DFT results

Formula, Symmetry, System, Theory, Remark, Highest-frequency Γ mode without LO–TO splitting [cm-1], measured
MoTa2W3, "Cmm2, no. 35", -, PET-OMAD-S (machine-learned potential), without LO-TO splitting, 221, -
WZ InP, -, [11-20]–[0001] shear strain: +3%, HSE06, without LO-TO splitting, 336, "unstrained InP (zinc blende (B3), F-43m): highest zone-centre phonon = 306.9 cm⁻¹ (confocal micro-Raman)"
Ba2AlNbO6, "Fm-3m, no. 225", fixed Ba2AlBiO6 cell, SevenNet-0 (machine-learned potential), without LO-TO splitting, 665, -
AuGaTe2, "I-42d, no. 122", -, PBEsol, without LO-TO splitting, 198, -
Hf4GaC2Se, "P-6m2, no. 187", -, PET-OMAD-S (machine-learned potential), without LO-TO splitting, 589, -
MgIr2Ga, P4/mmm, -, PBEsol, without LO-TO splitting, 356, -
Na3IF2, P-3m1, -, B1WC, without LO-TO splitting, 288, -
HfSe3, "P21/m, no. 11", [100]–[010] shear strain: +1.5%, rVV10, doubtful: the smearing may have much effect on the result; without LO-TO splitting, 259, "unstrained HfSe3 (type B, P21/m): highest zone-centre phonon = 296 cm⁻¹ (Ag diatomic stretching mode, Raman scattering)"
NiAs-type NiS, -, -, HSE06, without LO-TO splitting, 281, NiS (R3m): highest zone-centre phonon = 370 cm⁻¹ (Raman)
hexagonal BN, -, +1% strain applied along the [11-20] axis, GFN1-xTB (tight binding), without LO-TO splitting, 1242, "unstrained BN (hexagonal, AA' stacking, P63/mmc): highest zone-centre phonon = 1367 cm⁻¹ (infrared spectroscopy)"
TlSbS3, "Cmc21, no. 36", -, rVV10, without LO-TO splitting, 271, -
SrPb3S4, "R-3m, no. 166", +0.5% strain applied along the [1-100] axis, r2SCAN, without LO-TO splitting, 249, -